Formula & Symmetry & System & expt. & Functional & Volume [Å³ per atom] \\
\hline
Ti2CO & R-3m & - & - & PBEsol & 10 \\
w-boron nitride & - & under 16 GPa & BN (F-43m) at ambient pressure: volume = 5.91 Å³/atom (diffraction) & PET-OMAD-S (machine-learned potential) & 6 \\
AuCu3-type ScIn3 & Pm-3m & - & volume = 22.18 Å³/atom (diffraction) & PBE & 23 \\
tetragonal HfSnO4 & #109 & - & - & PET-OMAD-S (machine-learned potential) & 12 \\
trigonal InAl2N3 & #164 & - & - & PET-MAD-S 1.6 (machine-learned potential) & 10 \\
Ti2Cd & I4/mmm & - & volume = 18.36 Å³/atom (diffraction) & PET-OMat-S (machine-learned potential) & 18 \\
cubic Laves phase SrIr2 & - & - & - & PBE & 19 \\
CaCu5-type LaCu5 & - & - & - & PET-OMat-S (machine-learned potential) & 16 \\
cubic Li2RhGa & #216 & - & volume = 13.72 Å³/atom (diffraction) & PET-OMAD-S (machine-learned potential) & 13 \\
trigonal InAl2PAs2 & #156 & - & - & PET-OMat-S (machine-learned potential) & 24 \\
zinc-blende CdSe & F-43m & - & CdSe (P63mc): volume = 28.05 Å³/atom (diffraction) & PBEsol & 28 \\
hcp lanthanum & #194 & - & La (Fm-3m): volume = 37.30 Å³/atom (diffraction) & r2SCAN+SOC & 38 \\
w-boron arsenide & - & - & BAs (F-43m): volume = 13.63 Å³/atom (diffraction) & PET-OMAD-S (machine-learned potential) & 14 \\
anti-rutile dititanium nitride & - & ε_[110] = +2.4%, uniaxial & unstrained Ti2N (P42/mnm): volume = 12.37 Å³/atom (diffraction) & r²SCAN & 12 \\
MgAgAs-type LuNiSb & - & - & volume = 20.04 Å³/atom (diffraction) & LDA & 19 \\
body-centered tetragonal indium & - & +1% equibiaxial strain in (001) & unstrained In (I4/mmm): volume = 26.14 Å³/atom (diffraction) & AM05 & 26 \\